First-principles data

compound, symmetry, system, expt., method, remark, result
HfO6Pb2Zr, "P4mm, tetragonal", (110) plane strained biaxially by -0.8%, -, r2SCAN, -, lattice parameter a 5.826 Å; unit-cell parameter c 4.193 Å; mass per unit volume 9.102 g/cc; mean distance to the closest neighbouring atom 2.130 Å; smallest first-neighbour distance of hafnium 1.978 Å; maximum first-shell Hf–neighbour separation r_max 2.215 Å
ordered WSe0.25Te1.75, "P3m1, trigonal", -, -, vdW-DF-cx, doubtful: it includes the strain energy of another functional's geometry, ΔE_f -0.09 eV per atom
lead metastannate (PbSnO3), "P4mm, tetragonal", -, -, GLLB-SC, -, hole eff. mass (directional harmonic avg.) 1.100 m_0
Al6O12Te, "R-3, rhombohedral", -, -, MS2, -, hole eff. mass (directional harmonic avg.) 1.115 m_0
AsIn3NP, "Cm, monoclinic", under uniaxial strain of -0.8% in the [001] direction, -, PET-OMAD-S (machine-learned potential), -, "total energy per atom referenced to zero strain 0.268 meV atom⁻¹; uniaxial stress (+ tensile, − compressive) -0.457 GPa"
MnZnC2O6, R-3, -, -, PBEsol, -, ΔE_f -1.49 eV per atom
Ca2SbTaO6, I4/m, at 2 GPa, -, r2SCAN+D3(BJ), -, effective mass of electrons 0.57 m_0
Mg4SSe2Te, "P3m1, trigonal", -, -, PBE, -, static dielectric constant ε_0 7.7
GaGe2InSe5, "P3m1, trigonal", -, -, LDA, -, average volume per atom 22.0 A^3/atom
Ba2BiTaO6, I4/m, +1.2% uniaxial strain along [001], "Ba2BiTaO6 (R-3): band gap = 3.2 eV (film, 40 nm, optical absorption)", HSE06@PBE, -, theoretical band-gap energy 3.84 eV
Ba2Hf3O9Pb, "P4/mmm, tetragonal", -, -, MACE-MPA-0 (machine-learned potential), without LO-TO splitting, highest optical phonon frequency at Γ 737 1/cm
ordered MgSi0.25Ge0.75, "Amm2, orthorhombic", -, -, PET-OMat-S (machine-learned potential), -, bulk elastic modulus 48 GPa
Mo4NbTi, "P2/m, monoclinic", -, -, r2SCAN, -, lattice parameter a 2.801 Å; b-axis lattice constant 4.454 Å; unit-cell parameter c 7.708 Å; mass per unit volume 9.059 g/cc; mean distance to the closest neighbouring atom 2.707 Å; conventional unit-cell parameter β 90.03 deg
BaO2SSn, "P4/mmm, tetragonal", pressure: 5 GPa, -, PBE, -, average volume per atom 17.6 A^3/atom
CdMg2Te5Zn2, "Imm2, orthorhombic", -, -, PBE0+D3(BJ)-ATM, -, theoretical band-gap energy 2.96 eV
InLiO, P4/mmm, -, -, PBEsol, -, mass per unit volume 5.771 g/cc; mean distance to the closest neighbouring atom 2.149 Å; lattice parameter a 2.982 Å; unit-cell parameter c 4.459 Å; mean bond length between the Li site and its 2 nearest neighbours 2.108 Å
GaIn2N3, "P3m1, trigonal", (0001) plane strained biaxially by -4.5%, -, PET-OMat-S (machine-learned potential), -, average volume per atom 13.7 A^3/atom
ordered PbS0.5Se0.5, "Pmm2, orthorhombic", -, -, r2SCAN, doubtful, effective mass of electrons 0.15 m_0
O5TaV, "I4mm, tetragonal", -, O5TaV (Pnma): volume = 16.19 Å³/atom (diffraction), LDA+U, -, average volume per atom 16.6 A^3/atom
WSSe, -, "sheet, +2% uniaxial strain along a shortest lattice vector", -, PBEsol, -, effective mass of electrons 0.30 m_0
Cu2MgSnTe4, "I-4, tetragonal", -, -, PET-OMat-S (machine-learned potential), -, ΔE_f -0.32 eV per atom
CrB-type CuZr, -, -, -, PBE, -, average volume per atom 17.7 A^3/atom
AlGaB2As4, P-42m, -, -, WC, without LO-TO splitting, highest optical phonon frequency at Γ 605 1/cm
Zr2SSe2Te, P3m1, -, -, PBE+D3(BJ), -, average volume per atom 24.7 A^3/atom
tantalum pentoxide (Ta2O5), "Cmmm, orthorhombic", under uniaxial strain of -1.5% in the [100] direction, -, PET-OMAD-S (machine-learned potential), -, lowest ω_opt(Γ) (< 0 if imaginary) 18.97 1/cm
AlFe2O6Sb, "R3, rhombohedral", -, -, PET-OMat-S (machine-learned potential), -, "C44 73.06 GPa; polycrystalline Poisson's ratio ν (Hill average) 0.300; speed of sound (longitudinal, polycrystalline) 7.094 km s⁻¹; transverse wave speed c_T in a polycrystalline solid 3.794 km s⁻¹; elastic Debye temperature θ_D 572.1 K"
BaO6SrZr2, "Imm2, orthorhombic", pressure: 4 GPa, -, HSE06@PBE, -, theoretical direct band gap 5.501 eV
Ge4SSe2Te, "Pm, monoclinic", "(001) in-plane biaxial strain of +2.25%, no out-of-plane cell relaxation", -, PBEsol, -, theoretical band-gap energy 0.77 eV
Ti, Fm-3m, -, -, SevenNet-l3i5 (machine-learned potential), -, relative energy vs. the P6/mmm polymorph 5.26 meV atom⁻¹
Cu3Au-type NiPt3, -, (110) plane strained biaxially by -2.4%, -, MEAM (force field), -, average volume per atom 13.8 A^3/atom
H6Mo, "Im-3m, cubic", -, -, r2SCAN+rVV10, -, mass per unit volume 3.607 g/cc; mean distance to the closest neighbouring atom 0.998 Å; lattice parameter a 4.545 Å; avg. 1NN shell distance (H site) 0.857 Å
RhCo3Ni4Al8, P4/mmm, +2.4% uniaxial strain along [001], -, LDA, -, "near-Fermi-level density of states (DOS, window half-width ≈ 0.4 eV) 0.487 states/eV per atom; total energy per atom referenced to zero strain 1.415 meV atom⁻¹; uniaxial stress (+ tensile, − compressive) 1.876 GPa"